Computed values

We ran HSE06 on BaCd6Zn (space group P4/mmm) (+2% biaxial strain in the (110) plane) and found that its atomic volume is 27.1 Å3/atom.
We ran PBEsol on SbTe3Y4 (space group Cmmm) and found that its atomic volume is 28.3 Å3/atom.
We ran r2SCAN on Al4GaN2P3 (space group R3m) (+0.8% biaxial strain in the (10-10) plane) and found that its atomic volume is 16.5 Å3/atom.
We ran SevenNet-l3i5 (machine-learned potential) on Ir8Ni (space group I4/mmm) (+1% biaxial strain in the (110) plane) and found that its atomic volume is 14.3 Å3/atom.
We ran PET-OMat-S (machine-learned potential) on RuNi3 (space group Pm-3m) and found that its atomic volume is 11.7 Å3/atom.
When Ag8Pb (space group I4/mmm) is calculated with GFN1-xTB (tight binding), the atomic volume is 19.3 Å3/atom.
We ran PBEsol+D3(BJ) on S2Se (space group P6_3/mmc) (remark: doubtful: it relaxed to a cell whose proportions differ from the given one's by over 8%) and found that its atomic volume is 17.2 Å3/atom.
We ran SevenNet-l3i5 (machine-learned potential) on AgCsO2 (space group Cmcm) and found that its atomic volume is 25.1 Å3/atom.
We ran r2SCAN+D3(BJ) on C30H12O4 (space group P-1) (at 6 GPa) and found that its atomic volume is 7.8 Å3/atom. Experimentally, C30H12O4 (P-1) at ambient pressure has a volume of 9.88 Å³/atom (298 K, diffraction).
When B4CoFe2La2Pt (space group C222) is calculated with PBEsol, the atomic volume is 13.7 Å3/atom.
When CuSbTe2 (space group Amm2) is calculated with PET-MAD-S 1.6 (machine-learned potential), the atomic volume is 25.4 Å3/atom.
When Hf3N5Ta2 (space group C2/m) is calculated with PET-OMAD-S (machine-learned potential), the atomic volume is 11.0 Å3/atom.
We ran r2SCAN on C7Nb3Si4 (space group R3m) and found that its atomic volume is 12.0 Å3/atom.
We ran r2SCAN on Ag2AlPdSc4 (space group R-3m) and found that its atomic volume is 19.3 Å3/atom.
We ran HSE06 on Cd5Hg2STe6 (space group Cm) (+1.2% biaxial strain in the (001) plane) and found that its atomic volume is 34.1 Å3/atom.
We ran HSE06 on chalcopyrite-type GeP2Zn (-1.5% biaxial strain in the (110) plane) and found that its atomic volume is 19.7 Å3/atom. When unstrained GeP2Zn (I-42d) is measured, the volume is 20.05 Å³/atom (diffraction).